Simulation summary

compound, space group, system, theory, remark, result, measured
HfSSe, "P-6m2, #187", -, PBE+D3(BJ), doubtful, N(E) within ~0.2 eV of E_F 0.148 states/eV per atom, -
MnP-type nickel monosilicide, -, -, DFT (LDA), -, ρ 6.220 g/cm3; mean nearest-neighbour distance 2.247 Å; unit cell dimension a 5.084 Å; b 3.332 Å; c-axis length 5.470 Å; average nearest-neighbor distance at the 10-coordinate Ni site 2.444 Å, "density 5.86 g/cm³ (B31 (MnP type)), a = 5.173, b = 3.338, c = 5.605 Å (diffraction, on the paper's own axes)"
TaNb3AsP3, "Pmm2, #25", -, DFT-PBE, -, calculated band-gap energy 0.0 eV, -
CoSi, Fm-3m, -, SCAN, doubtful: it includes the strain energy of another functional's geometry, formation enthalpy 0.3 eV per atom, CoSi (P213): formation enthalpy -100.4 kJ/mol (298 K)
MoSnN2, "R-3m, #166", P = 7.5 GPa, AM05, -, average volume per atom 12 Å^3/atom, -
GdGaAl2O6, Cm, -, DFT-PBEsol, -, average nearest-neighbor distance at the 4-coordinate Gd site 2.170 Å, -
Co6CuAl, "P4/mmm, #123", -, MACE-MPA-0 (machine-learned potential), -, frequency of the lowest Γ-point optical mode (negative values denote imaginary frequencies) 129.0 cm^-1, -
TiRhAl2, "I4/mmm, #139", -, SevenNet-0 (machine-learned potential), doubtful, frequency of the lowest Γ-point optical mode (negative values denote imaginary frequencies) -91.98 cm^-1, -